compound  space group  case  theory  magnetization M [μ_B/atom]  expt.
Ag2Ce2O2STe  Imma, orthorhombic  -  SOGGA  0.25  -
Co3NiRu3  R3m, rhombohedral  -  DFT-PBEsol  0.54  -
Ir3Mn4Rh4RuSi4  P-43m, cubic  -  DFT-HSE06  1.20  -
Br3Np  P6_3/m, hexagonal  under biaxial strain of +2.4% in the (0001) plane  PBEsol+U+SOC  0.91  -
AsCdGdO  P4/nmm, tetragonal  (001) biaxial strain, ε∥ = -2.4%, ε⊥ = 0  HLE17  1.75  -
UCu2Si2  P4/nmm  +3% biaxial strain in the (100) plane  DFT-HSE06  0.44  unstrained UCu2Si2 (I4/mmm): saturation moment per atom = 0.31 μB (single crystal, 4.2 K, magnetisation)
Ru2Co11NiZn2  I4/mmm  +2% biaxial strain in the (001) plane, other dimensions held  DFT-PBEsol  0.88  -
Au4V  C2/m, monoclinic  shear strain of +1.2% between the [010] and [100] directions  DFT-HSE06  0.00  unstrained Au4V (Ni4Mo type, I4/m): saturation moment per atom = 0.184 μB
CoGdGe3  I4mm, tetragonal  -  PBEsol+SOC  1.36  -
CrO6Sn2  P4_2/mnm, tetragonal  -1.6% [110] uniaxial strain  DFT-PBEsol  0.22  -
Co4Ga2MgW  P4/mmm, tetragonal  -  DFT-r2SCAN  0.32  -
Cl4FK2V  P4/mmm, tetragonal  -  rSCAN  0.25  -
C3Nb4V  P6_3/mmc, hexagonal  lattice parameters set to Nb4AlC3 values  DFT-PBEsol  0.29  -
Ca2CdCo3  R-3m, rhombohedral  -  r²SCAN+rVV10  0.63  -
Mo4ReS9Te  Cm  -  HSE03  0.04  -
BFe3  I-42m, tetragonal  under biaxial strain of -2.4% in the (100) plane  DFT-PBEsol  1.22  -
Co2CuIn2  I4/mmm, tetragonal  +1.2% [100] uniaxial strain  vdW-DF2  0.55  -
scheelite-type AsO4Sm  -  under biaxial strain of +1.6% in the (001) plane  HSE12  0.83  -
ε-Co3N  -  under biaxial strain of +0.8% in the (10-10) plane  HSEsol  1.00  -
Cu3FeTa4  P4/mmm, tetragonal  lattice parameters set to Zr4FeCu3 values  DFT-r2SCAN  0.23  -
La2FeIr4Pb3  P-4m2  -  mBEEF  0.31  -
Fe4NiGa2  R-3m  -0.75% biaxial strain in the (0001) plane  DFT-r2SCAN  1.42  -
AsTeU  I4/mmm, tetragonal  -  DFT-HSE06  0.74  saturation moment per atom = 0.43 μB (magnetization)
Fe4GaOs2Sn  Amm2, orthorhombic  -  rVV10  1.14  -